{"compound": "CdZnSe2", "space_group": "P-4m2", "system": "on the lattice of CdZnS2", "method": "HSE06", "theoretical E_gap [eV]": 2.2, "measured": "unstrained CdZnSe2 (alloy, F-43m): band gap 2.1 eV (experimental value quoted from Adachi's 2009 compilation)"}
{"compound": "orthorhombic GeSiO4", "space_group": "#20", "system": "+2.4% shear, axes [010] and [100]", "method": "HSE06@PBE", "theoretical E_gap [eV]": 5.9}
{"compound": "wurtzite aluminum nitride", "system": "-1.6% biaxial strain parallel to (10-10)", "method": "LDA", "theoretical E_gap [eV]": 4.3, "measured": "unstrained AlN (adamantine, P63mc): band gap 6.2 eV (300 K)"}
{"compound": "tellurium-I", "method": "WC", "theoretical E_gap [eV]": 0.0, "measured": "band gap 0.34 eV (at 10 K, by optical absorption, on a single crystal)"}
{"compound": "YTaIBr7", "space_group": "P1", "method": "r2SCAN+rVV10", "theoretical E_gap [eV]": 1.5}
{"compound": "InGaSSe", "system": "two-dimensional structure", "method": "LDA", "theoretical E_gap [eV]": 1.2}
{"compound": "GaS", "system": "sheet, on the lattice of GaSe", "method": "HSE06@PBE", "theoretical E_gap [eV]": 2.3}
{"compound": "rhombohedral V3BiSb", "space_group": "#166", "method": "LDA", "theoretical E_gap [eV]": 0.0}
{"compound": "hexagonal ThMn2", "space_group": "#194", "system": "alternating spin-up and spin-down (11-20) planes", "method": "AM05", "theoretical E_gap [eV]": 0.0}
{"compound": "tetragonal Sn5Ge3O8", "space_group": "#99", "system": "P4mm-ordered, unlike-pair fraction 50%", "method": "HSE06@PBE", "theoretical E_gap [eV]": 1.3}
{"compound": "monoclinic TaNb5N6", "space_group": "#8", "method": "PBEsol", "theoretical E_gap [eV]": 0.0}
{"compound": "TaNbW2S8", "space_group": "Cmmm", "system": "+4.5% shear strain between [001] and [100]", "method": "LDA", "theoretical E_gap [eV]": 0.0}
{"compound": "Ru7Ni3", "space_group": "Amm2", "system": "+0.8% biaxial strain in the (100) plane", "method": "PBEsol", "theoretical E_gap [eV]": 0.0}
{"compound": "BiSb2Se3", "space_group": "P3m1", "method": "LDA", "theoretical E_gap [eV]": 0.0}
{"compound": "ScGa2AlN4", "space_group": "P3m1", "system": "at 16 GPa", "method": "GW (G0W0 from PBE)", "theoretical E_gap [eV]": 4.0}
{"compound": "hexagonal Ta3Nb2VN6", "space_group": "#174", "system": "uniaxial strain ε = +1% along [0001]", "method": "PBEsol", "theoretical E_gap [eV]": 0.0}